DFT results

crystal	symmetry	theory	formation energy per atom [eV/atom]	measured
orthorhombic Zr5Al3	Fmmm, No. 69	DFT (PBEsol)	-0.33	Zr5Al3 (I4/mcm): formation enthalpy = -384 kJ/mol (Knudsen effusion)